Calculated properties

crystal	space group	system	method	remark	volume [Å³ per atom]	observed
ordered Ga2.5Al0.5N2P	R3	-	PBEsol	-	14	-
Cu2Ni5Mn	I4/mmm	at 8 GPa	MACE-MPA-0 (machine-learned potential)	-	11	-
Ni9Ca2Sr	R-3m	-	MACE-MPA-0 (machine-learned potential)	-	15	-
Hg6Mg2Sr	Immm	+2.4% biaxial strain in the (001) plane	HSE06	-	26	-
InCuSc2O5	P3m1	-	MACE-MPA-0 (machine-learned potential)	doubtful: it relaxed to a cell whose proportions differ from the given one's by over 8%	14	-
La2RhCd4Ge2	I4/mmm	-	PBEsol	-	23	-
ordered Cd0.75Hg0.25S0.75Se0.25	P4/mmm	-	r2SCAN	-	21	-
Al2ScB5N8	P3m1	-	vdW-DF2	-	12	-
Al2CoSr	Cmcm	-	PBEsol	-	20	-
In2AuNi2Cu	Cmmm	-	PBEsol	-	17	-
ordered In0.5Al0.5P0.5As0.5	P3m1	-	SCAN+rVV10	-	24	-
B2 MnNi	-	+0.5% biaxial strain in the (001) plane	MEAM (force field)	-	12	unstrained MnNi (Pm-3m): volume 13.23 Å³/atom (diffraction)